Q: What does optB88-vdW give for FeB-type MnB (Pnma)?
A: The unit-cell parameter a is 5.460 Å, the unit-cell edge length b is 2.978 Å and the c is 4.113 Å.
Experimentally, it has a = 5.58, b = 2.98, c = 4.15 Å (room-temperature XRD, on the paper's own axes).

Q: What does B3LYP give for vuorelainenite (V2MnO4)?
A: The calculated VBM–CBM gap is 2.70 eV.

Q: What does BEEF-vdW give for PrB6 (Pm-3m, no. 221)?
A: The unit-cell parameter a is 4.145 Å.
In the lab, PrB6 (Pm-3m) shows a = 4.132 Å (cubic).

Q: What does r2SCAN+D4 give for NaTl-type InLi?
A: The atomic volume is 19.7 Å^3/atom.
Measurements on it find a volume of 19.53 Å³/atom (diffraction).